monoclinic VSbO₅ [C2/c] was studied in HSE06 hybrid DFT (remark: without LO-TO splitting), where its highest zone-center phonon equals 989 cm⁻¹.

Within r2SCAN meta-GGA, orthorhombic Ti₃N₄ [Pnma] (remark: without LO-TO splitting) is found to have a highest zone-center phonon of 805 cm⁻¹.

tetragonal Hf₃Zn [P4/mmm] was studied in DFT-LDA (remark: without LO-TO splitting), where its highest zone-center phonon equals 173 cm⁻¹.

rhombohedral BaCuZnAl [R3m] was studied in SevenNet-0 (machine-learned potential) (remark: without LO-TO splitting), where its highest zone-center phonon equals 256 cm⁻¹.

Within r2SCAN meta-GGA, rhombohedral CoPt₂NiSi₂ [R3m] (+1.5% biaxial strain in the (0001) plane, other dimensions held) (remark: without LO-TO splitting) is found to have a highest zone-center phonon of 367 cm⁻¹.

Within DFT (PBEsol), Ca3Cu2Zn2P4 [P-3m1] (-4.5% uniaxial strain along [0001]) (remark: without LO-TO splitting) is found to have a highest zone-center phonon of 324 cm⁻¹.

Within r2SCAN+D3(BJ), hexagonal TlGaSSe [P6₃mc] (+3.6% biaxial strain in the (0001) plane) (remark: without LO-TO splitting) is found to have a highest zone-center phonon of 263 cm⁻¹.

tetragonal BaTiO₃ (-0.8% biaxial strain in the (110) plane) was studied in r2SCAN meta-GGA (remark: without LO-TO splitting), where its highest zone-center phonon equals 541 cm⁻¹. Experiment gives unstrained BaTiO3 (tetragonal perovskite, P4mm) a highest zone-centre phonon of 520 cm⁻¹ (powder, 300 K, Raman spectroscopy).

Within PET-OMat-S (machine-learned potential), Ni5SnSb [P4/mmm] (remark: without LO-TO splitting) is found to have a highest zone-center phonon of 250 cm⁻¹.

Within r2SCAN meta-GGA, tetragonal Pd₅SiAs [P4/mmm] (remark: without LO-TO splitting) is found to have a highest zone-center phonon of 240 cm⁻¹.

barium monoferrite (BaFe₂S₄) was studied in r2SCAN meta-GGA (remark: without LO-TO splitting), where its highest zone-center phonon equals 400 cm⁻¹.

Within rev-vdW-DF2, rhombohedral AlSe [R3m] (remark: without LO-TO splitting) is found to have a highest zone-center phonon of 450 cm⁻¹.

Within HSE06 hybrid DFT, tetragonal Fr₂AuCl₅ [P4/mmm] (remark: doubtful: it relaxed to a cell whose proportions differ from the given one's by over 8%; without LO-TO splitting) is found to have a highest zone-center phonon of 332 cm⁻¹.

Within MACE-MPA-0 (machine-learned potential), orthorhombic Cs₂Li₄AsSb [Pmm2] (remark: without LO-TO splitting) is found to have a highest zone-center phonon of 408 cm⁻¹.

Within PET-OMAD-S (machine-learned potential), orthorhombic SrSnO₃ [Cmcm] (remark: without LO-TO splitting) is found to have a highest zone-center phonon of 642 cm⁻¹.

Within DFT (PBEsol), cubic TaHfWMo [F-43m] (remark: without LO-TO splitting) is found to have a highest zone-center phonon of 198 cm⁻¹.